First-principles data

- VW₂Al (No. 40): DFT (r2SCAN) shear modulus μ 129 GPa, elastic modulus (E) 328 GPa, Poisson's ratio 0.27, mass per unit volume 12.5 g/cc, bulk modulus −V(∂P/∂V) 237 GPa, universal anisotropy 0.28
- SrPd2Al3 (Cmcm): DFT (r2SCAN) shear modulus μ 41.7 GPa, elastic modulus (E) 108 GPa, Poisson's ratio 0.30, mass per unit volume 5.43 g/cc, bulk modulus −V(∂P/∂V) 85.4 GPa, universal anisotropy 0.67
- Hf₂Nb₃P₂ (No. 12): DFT (r2SCAN) shear modulus μ 85.9 GPa, elastic modulus (E) 222 GPa, Poisson's ratio 0.29, mass per unit volume 9.54 g/cc, bulk modulus −V(∂P/∂V) 177 GPa, universal anisotropy 0.39
- Sc₂FeZn₃ (No. 166): DFT (r2SCAN) shear modulus μ 52.0 GPa, elastic modulus (E) 132 GPa, Poisson's ratio 0.27, mass per unit volume 5.84 g/cc, bulk modulus −V(∂P/∂V) 93.7 GPa, universal anisotropy 0.13
- GdZrSb (No. 139): r2SCAN+rVV10 shear modulus μ 41.7 GPa, elastic modulus (E) 107 GPa, Poisson's ratio 0.29, mass per unit volume 8.02 g/cc, bulk modulus −V(∂P/∂V) 84.8 GPa, universal anisotropy 0.80
- Zr₄IrAg (No. 123): DFT (r2SCAN) shear modulus μ 46.7 GPa, elastic modulus (E) 125 GPa, Poisson's ratio 0.34, mass per unit volume 9.01 g/cc, bulk modulus −V(∂P/∂V) 127 GPa, universal anisotropy 0.71
- rhombohedral AlF₃: DFT (r2SCAN) shear modulus μ 69.1 GPa, elastic modulus (E) 137 GPa, Poisson's ratio -0.01, mass per unit volume 3.25 g/cc, bulk modulus −V(∂P/∂V) 37.1 GPa, universal anisotropy 1.9 [measured: density = 3.07 g/cm³ (288 to 298 K), bulk modulus = 53.06 GPa (powder, 295 K, diamond-anvil X-ray diffraction)]
- Ba₂MgAsP (No. 36): r2SCAN+rVV10 shear modulus μ 24.7 GPa, elastic modulus (E) 61.5 GPa, Poisson's ratio 0.25, mass per unit volume 4.30 g/cc, bulk modulus −V(∂P/∂V) 40.2 GPa, universal anisotropy 0.33
- rhombohedral Pb₃(PO₄)₂: r2SCAN+rVV10 shear modulus μ 14.4 GPa, elastic modulus (E) 40.8 GPa, Poisson's ratio 0.42, mass per unit volume 7.78 g/cc, bulk modulus −V(∂P/∂V) 83.5 GPa, universal anisotropy 13 [measured: bulk modulus = 43.93 GPa (trigonal high-pressure phase, 298 K, fit to data at 1.8-6 GPa, extrapolated to zero pressure, compression); Pb3(PO4)2 (low-temperature monoclinic, C2/c): density = 7.38 g/cm³ (single crystal, directly measured density)]
- Sr₅O(AsO₄)₃ (No. 176): DFT (r2SCAN) shear modulus μ 33.9 GPa, elastic modulus (E) 88.3 GPa, Poisson's ratio 0.30, mass per unit volume 4.45 g/cc, bulk modulus −V(∂P/∂V) 73.3 GPa, universal anisotropy 0.13
- half-Heusler TiNiGe (No. 216): DFT (r2SCAN) shear modulus μ 94.1 GPa, elastic modulus (E) 236 GPa, Poisson's ratio 0.25, mass per unit volume 6.71 g/cc, bulk modulus −V(∂P/∂V) 160 GPa, universal anisotropy 0.07 [measured: TiNiGe (NiTiSi type, Pnma): density = 7.11 g/cm³ (293 K, X-ray density, X-ray diffraction)]
- CaLaCuSeS₂ (No. 63): DFT (r2SCAN) shear modulus μ 21.2 GPa, elastic modulus (E) 55.4 GPa, Poisson's ratio 0.31, mass per unit volume 4.46 g/cc, bulk modulus −V(∂P/∂V) 47.2 GPa, universal anisotropy 2.9